Simulation summary

According to anisotropic Eliashberg theory in r2SCAN, MoBeGa2 [I4/mmm] has a superconducting temperature by anisotropic Eliashberg theory in r2SCAN of 0.0 K.
At the hybrid DFT (HSE06) level, SnSiO4 [Cmmm] shows a theoretical band gap of 4.3 eV.
At the r2SCAN+rVV10 level, CsCuBr₂ [No. 119] shows a formation energy of -1.2 eV/atom.
According to r2SCAN+D4, WMo2S6 [Cm] has a holes' least distance to the next band, among the states near their edge of 0.60 eV, a hole mass in the lightest direction of 0.78 mₑ, a hole mass in the heaviest direction of 0.88 mₑ, a holes' distance to the next band at their edge of 0.70 eV and a mean hole mass within the layers of 0.78 mₑ.
At the DFT (PBEsol) level, ZrAu₂ [No. 139] shows a theoretical band gap of 0.0 eV.
According to r2SCAN+rVV10, SbBrF₂ [No. 31] has a magnetic moment of 0.0 μB/atom.
According to anisotropic Eliashberg theory in PBEsol, IrAl3 [Pm-3n] has a superconducting temperature by anisotropic Eliashberg theory of 0.0 K.
At the DFT (r2SCAN) level, La₂CuPaO₆ [No. 194] (temperature: 300) shows a share of the heat-carrying phonons' scattering that is by four-phonon collisions at 300 K by the Boltzmann equation in r2SCAN of 5 % and a free path beyond which half of the heat is carried at 300 K by the Boltzmann equation in r2SCAN of 71.3 nm.
At the DFT (PBE) level, Ta₈Al [No. 139] (wavelength: 633, thickness: 10) shows a yellowness b* of 10, a chroma C* of 10, a share of sunlight that a flat surface absorbs of 36 %, a share of daylight that a film 10 nm thick passes of 24 % and a width of the hyperbolic range of photon energy of 0.00 eV.
At the r2SCAN+D4 level, Bi₄S₃Br₆ [No. 157] shows a density of 5.41 g/cm³.
According to DFT (r2SCAN), NiGa₅ [No. 140] has a volume of 16 Å³/atom.
According to DFT (r2SCAN), RhSbAs [No. 14] has an electronic permittivity of 25.94, a lowest optical vibration at Γ of 86 cm⁻¹ and a highest vibration at Γ, with the longitudinal shift of 282 cm⁻¹.
At the DFT (r2SCAN) level, YCdTlPb [Pmmm] shows a density of 9.81 g/cm³, an energy above competing phases of 11 meV/atom, a cohesive energy of 2.89 eV/atom and a states at Fermi level of 0.42 per eV per atom.
At the DFT (r2SCAN) level, pyrargyrite (Ag3SbS3) [R3c] shows a volume of 23 Å³/atom. When it is measured, the volume is 21.91 Å³/atom (diffraction).
At the PBEsol with the coupling to phonons level, RuSn2 [Fm-3m] shows a Sommerfeld coefficient γ of 13.41 mJ/(mol K²).
At the r2SCAN, of the electrons alone, at long wavelengths level, Bi₄Re₂O₁₃ [No. 4] shows a refractive index of 2.100 and a birefringence of 0.067.